Task: estimate the r²SCAN+U result for NiV3O8 (P1).
Answer: heat of formation -2.1 eV atom⁻¹

Q: What does HSE06 give for NaInGe2O6 (C2/c)?
A: The calculated bandgap energy is 4.4 eV.

Q: What does PBEsol give for the (221) surface of Hf2TiSi2 (P4/mbm)?
A: The surface energy γ is 2.4 J/m^2.

Q: What does r²SCAN+rVV10, against HSE06's band edges give for interstitial Fe in Rb2US4 (I4/mmm)?
A: The donor ionization energy ΔED from the conduction band edge is 0.75 eV and the distance of the deepest charge transition level from the closer band edge is 0.62 eV.

Task: estimate the HSE06 result for MgSn(BO3)2 (R-3).
Answer: calculated Eg (direct) 6.00 eV, calculated Eg^SOC 5.90 eV, density 4.51 g cm⁻³ and formation energy with respect to competing phases -6 meV atom⁻¹

Task: estimate the r²SCAN result for LiPd6Ge (331) (Fm-3m).
Answer: surface energy γ 1.4 J/m^2

Task: estimate the r²SCAN result for Hf2Pt9Cd (P4/mmm).
Answer: heat of formation -0.9 eV atom⁻¹

Q: What does r²SCAN give for Cu2GaTe3 (Imm2)?
A: The density is 6.07 g cm⁻³, the formation energy with respect to competing phases is -3 meV atom⁻¹, the atomization energy per atom is 3.17 eV atom⁻¹ and the density of states at the Fermi level is 0.44 per eV per atom.

Q: What does r²SCAN give for LiU3O8 (Amm2)?
A: The bulk modulus is 171 GPa.

Task: estimate the DD-r²SCANH with spin-orbit coupling result for seleninyl fluoride (Pca2_1).
Answer: minimum direct energy gap less the fundamental gap with the dielectric-dependent hybrid DD-r²SCANH 0.00 eV

Q: What does PBEsol give for CsCl-type ScIr?
A: The net spin moment is 0.0 Bohr magnetons per atom.

Task: estimate the HSE06 result for Mg2CdZn2Se5 (I-4m2).
Answer: calculated bandgap energy 2.5 eV

Task: estimate the r²SCAN result for Mn2Al13 (P-1).
Answer: largest local moment 2.23 μ_B, spontaneous magnetization 0.00 T, abs(P(EF)) 0.00 % and min(E_non-FM) − EFM -57 meV per magnetic atom

Q: What does r²SCANh give for Ga24GeSi5O48 (P2/m)?
A: The calculated Eg^SOC is 4.35 eV, the density is 5.42 g cm⁻³ and the formation energy with respect to competing phases is 55 meV atom⁻¹.

Q: What does r²SCAN give for Ba8GeW16O51(TeO3)7 (Cm)?
A: The net spin moment is 0.0 Bohr magnetons per atom.

Q: What does a hydrogen-like model (on r²SCAN+rVV10's band mass) give for Br on the Se site in bismuth selenide (R-3m) (remark: a hydrogen-like estimate)?
A: The ionisation energy of the defect's deepest level with respect to the nearer band edge (HSE06) is 0.00 eV and the HSE06 bromine donor ionization energy is 0.00 eV.

Task: estimate the HSE06 result for tapiolite-(Mn) (manganese tantalate).
Answer: calculated Eg (direct) 3.27 eV, density 8.02 g cm⁻³ and formation energy with respect to competing phases 7 meV atom⁻¹
In experiments on MnTa2O6 (columbite, Pbcn), the density is 8.02 g/cm³ (X-ray density).

Q: What does r²SCAN give for the (-111) surface of Mg15Cd8ZnTe8Se16 (P1)?
A: The surface energy γ is 0.4 J/m^2.

Task: estimate the HSE06 result for CsGaS3 (P2_1/c).
Answer: calculated bandgap energy 3.7 eV
In experiments on it, the band gap is 2.78 eV (powder, optical absorption edge).

Q: What does band alignment in G0W0 (on r²SCAN's bands) give for K3La(PO4)2 (100) (P2_1/m) (remark: about 1.4 eV more on a face of like energy)?
A: The IP (G0W0, most stable surface) is 6.42 eV and the G0W0 electron affinity of the most stable surface is -2.11 eV.

Q: What does r²SCAN give for YAg4Al2 (100) (I4/mmm)?
A: The surface energy γ is 1.2 J/m^2.

Q: What does r²SCAN+rVV10 give for pyrochlore calcium pyroniobate?
A: The elastic shear modulus is 102 GPa and the E is 251 GPa.

Task: estimate the HSE06, as a correction to r²SCAN+rVV10 result for the (0001) surface of Sr2Bi2Te5 (P-3m1) (against: Si).
Answer: ionisation potential at the HSE06 level 5.40 eV and electron affinity (EA) from the HSE06 hybrid functional 4.40 eV

Q: What does r²SCAN+rVV10 give for the (310) surface of Ba3SrTi4O12 (I4mm) (remark: a learned potential puts a cut that couldn't be used 0.13 J/m² lower)?
A: The semi-local DFT electron affinity (EA) is 3.59 eV and the ionisation potential from a semi-local functional is 5.83 eV.